Calculated properties

Fe<sub>2</sub>V<sub>4</sub>LuSi<sub>6</sub> (space group Immm) by PBE → lattice constant a 5.133 Å, lattice constant b 8.091 Å, lattice constant c 8.699 Å
Na2MnO2F (space group C2/m) by PBE+U → lattice constant a 5.764 Å, lattice constant b 2.963 Å, lattice constant c 16.38 Å, β of the conventional cell 92.20 °
ZnIr<sub>3</sub>N (space group Pm-3m) by PBE → lattice constant a 4.079 Å, density 16.05 g/cm³, mean distance to the nearest neighbour 2.208 Å
Al<sub>2</sub>Ga<sub>3</sub>As<sub>2</sub>Sb<sub>3</sub> (space group Imm2) by PBEsol → lattice constant a 4.219 Å, lattice constant b 21.05 Å, lattice constant c 5.943 Å, density 4.897 g/cm³, mean distance to the nearest neighbour 2.526 Å, shortest distance from As to its first shell of neighbours 2.464 Å
Hg<sub>2</sub>Cd<sub>2</sub>S<sub>2</sub>TeSe (space group Pm) by PBE → lattice constant a 7.588 Å, lattice constant b 4.382 Å, lattice constant c 7.612 Å, density 6.237 g/cm³, mean distance to the nearest neighbour 2.641 Å, β of the conventional cell 109.4 °
ordered Hf<sub>0.75</sub>Ti<sub>0.25</sub>O<sub>2</sub> (space group Immm), +0.75% biaxial strain in the (001) plane by PBEsol → lattice constant a 6.323 Å, lattice constant b 6.778 Å, lattice constant c 6.712 Å, density 8.212 g/cm³, mean distance to the nearest neighbour 2.019 Å, shortest distance from Ti to its first shell of neighbours 1.973 Å
HfTaNbC3 (space group P3m1) by PBE → lattice constant a 3.206 Å, lattice constant c 7.848 Å, density 11.61 g/cm³, mean distance to the nearest neighbour 2.254 Å, shortest distance from C to its first shell of neighbours 2.232 Å, longest distance from C to its first shell of neighbours 2.311 Å
TiZrHf<sub>2</sub>N<sub>4</sub> (space group Cm), +1.5% biaxial strain in the (001) plane by LDA → lattice constant a 10.51 Å, lattice constant b 3.174 Å, lattice constant c 5.362 Å, density 10.40 g/cm³, mean distance to the nearest neighbour 2.183 Å, shortest distance from Hf to its first shell of neighbours 2.184 Å
TaP (space group P-6m2) by r2SCAN → lattice constant a 3.318 Å, lattice constant c 3.315 Å, density 11.13 g/cm³, mean distance to the nearest neighbour 2.533 Å, shortest distance from P to its first shell of neighbours 2.533 Å, longest distance from P to its first shell of neighbours 2.533 Å [experimental value: TaP (I41md): density 11.143 g/cm³ (X-ray)]
NiCoGe<sub>2</sub> (space group Pmc2<sub>1</sub>), -0.75% biaxial strain in the (100) plane by PBE → lattice constant a 3.456 Å, lattice constant b 5.905 Å, lattice constant c 5.273 Å, density 8.115 g/cm³, mean distance to the nearest neighbour 2.342 Å, shortest distance from Co to its first shell of neighbours 2.337 Å
MgCoGa3O7 (space group Cmme) by PBE+U → lattice constant a 9.348 Å, lattice constant b 13.53 Å, lattice constant c 4.996 Å
In<sub>4</sub>NPAs<sub>2</sub> (space group Pm), Pm order with 46% unlike pairs by PBE → lattice constant a 6.787 Å, lattice constant b 4.106 Å, lattice constant c 7.169 Å, density 5.438 g/cm³, mean distance to the nearest neighbour 2.417 Å
CdPbSe<sub>2</sub> (space group P3m1) by PBEsol → lattice constant a 4.313 Å, lattice constant c 8.097 Å, density 6.079 g/cm³, mean distance to the nearest neighbour 2.699 Å
HfBeP<sub>2</sub> (space group R3m), at 1 GPa by PBE → lattice constant a 3.787 Å, lattice constant c 18.99 Å, density 5.271 g/cm³, mean distance to the nearest neighbour 2.301 Å, mean distance from the Be site to its 4 nearest neighbours 2.242 Å
Ga<sub>2</sub>Ag<sub>2</sub>SeS<sub>3</sub> (space group P1), -1.2% biaxial strain in the (001) plane by PBEsol → lattice constant a 6.658 Å, lattice constant b 6.718 Å, lattice constant c 8.020 Å, density 5.133 g/cm³, mean distance to the nearest neighbour 2.327 Å, shortest distance from Ga to its first shell of neighbours 2.172 Å
SrGd2Al2O7 (space group I4/mmm) by PBE+U → lattice constant a 3.743 Å, lattice constant c 19.91 Å [experimental value: a = 3.71, c = 19.78 Å (X-ray diffraction)]
Cu<sub>2</sub>ZrHfSi<sub>4</sub> (space group P4mm), -2% biaxial strain in the (001) plane by PBE → lattice constant a 3.626 Å, lattice constant c 9.219 Å, density 6.975 g/cm³, mean distance to the nearest neighbour 2.524 Å, shortest distance from Hf to its first shell of neighbours 2.704 Å, longest distance from Hf to its first shell of neighbours 3.046 Å
ordered Cd<sub>0.75</sub>Zn<sub>0.25</sub>Se (space group P2<sub>1</sub>) by r2SCAN → lattice constant a 7.376 Å, lattice constant b 6.932 Å, lattice constant c 8.519 Å, density 5.478 g/cm³, mean distance to the nearest neighbour 2.554 Å, β of the conventional cell 90.03 °
ordered Ba<sub>0.5</sub>Ca<sub>0.5</sub>Si<sub>2</sub> (space group P2/m), +2% uniaxial strain along [010] by PBE → lattice constant a 5.182 Å, lattice constant b 4.083 Å, lattice constant c 6.820 Å, density 3.336 g/cm³, mean distance to the nearest neighbour 2.660 Å, shortest distance from Si to its first shell of neighbours 2.392 Å
NaAgCl2 (space group P4/mmm) by r2SCAN → lattice constant a 3.931 Å, lattice constant c 5.546 Å, density 3.910 g/cm³, mean distance to the nearest neighbour 2.773 Å
1T-HfSe<sub>2</sub> by PBE+D3(BJ) → lattice constant a 3.720 Å, lattice constant c 6.082 Å, density 7.664 g/cm³, mean distance to the nearest neighbour 2.670 Å [experimental value: a = 3.75 Å (hexagonal), density 7.46 g/cm³]
Re<sub>4</sub>Y<sub>2</sub>SiGeC<sub>2</sub> (space group Amm2) by PBEsol → lattice constant a 7.315 Å, lattice constant b 3.936 Å, lattice constant c 10.83 Å, density 11.16 g/cm³, mean distance to the nearest neighbour 2.201 Å, shortest distance from Ge to its first shell of neighbours 2.513 Å
Ni<sub>7</sub>Lu<sub>3</sub>B<sub>2</sub> (space group P6<sub>3</sub>/mmc) by PBE → lattice constant a 4.997 Å, lattice constant c 14.20 Å [experimental value: a = 5.015, c = 14.18 Å (298 K)]
AlCl3 (aluminum trichloride) (space group C2/m) by PBE+D3(BJ) → lattice constant a 5.932 Å, lattice constant b 10.27 Å, lattice constant c 6.155 Å, density 2.489 g/cm³, mean distance to the nearest neighbour 2.329 Å, β of the conventional cell 108.3 ° [experimental value: a = 5.914, b = 10.234, c = 6.148 Å (diffraction structure refinement, on the paper's own axes), density 2.44 g/cm³ (given as relative density)]
Cu2FeF4 (space group P4122) by PBE+U → lattice constant a 6.468 Å, lattice constant c 9.752 Å
Sn<sub>2</sub>ZnCdO<sub>6</sub> (space group R3) by PBEsol → lattice constant a 5.410 Å, lattice constant c 14.39 Å, density 6.982 g/cm³, mean distance to the nearest neighbour 2.062 Å
Ni4Ag5Sn3 (space group P3m1) by PBEsol → lattice constant a 4.423 Å, lattice constant c 11.05 Å, density 10.03 g/cm³, mean distance to the nearest neighbour 2.619 Å
rhombohedral FeLaO<sub>3</sub>, spins ferromagnetic by PBE → lattice constant a 5.567 Å, lattice constant c 13.34 Å, density 6.756 g/cm³, mean distance to the nearest neighbour 2.076 Å [experimental value: FeLaO3 (orthorhombic perovskite, Pbnm setting, Pnma): density 6.656 g/cm³ (X-ray density)]
NbO<sub>2</sub> (space group I4<sub>1</sub>/a), +0.75% biaxial strain in the (001) plane by PBEsol → lattice constant a 9.673 Å, lattice constant c 5.952 Å, density 5.959 g/cm³, mean distance to the nearest neighbour 1.954 Å, shortest distance from Nb to its first shell of neighbours 1.933 Å, longest distance from Nb to its first shell of neighbours 2.165 Å [experimental value: unstrained NbO2 (tetragonal, I41/a): density 5.9 g/cm³ (theoretical density)]
MnRbBO<sub>3</sub> (space group P2<sub>1</sub>3) by PBE+U → lattice constant a 7.241 Å
Cd<sub>3</sub>SeTe<sub>2</sub> (space group Cm), -0.5% uniaxial strain along [001] by PBEsol → lattice constant a 14.92 Å, lattice constant b 4.515 Å, lattice constant c 12.61 Å, density 5.793 g/cm³, mean distance to the nearest neighbour 2.723 Å, shortest distance from Se to its first shell of neighbours 2.641 Å
MoWS<sub>2</sub>Se<sub>2</sub> (space group P-6m2), +1.2% biaxial strain in the (0001) plane by PBE+D3(BJ) → lattice constant a 3.252 Å, lattice constant c 12.37 Å, density 7.356 g/cm³, mean distance to the nearest neighbour 2.477 Å, shortest distance from Se to its first shell of neighbours 2.529 Å, longest distance from Se to its first shell of neighbours 2.529 Å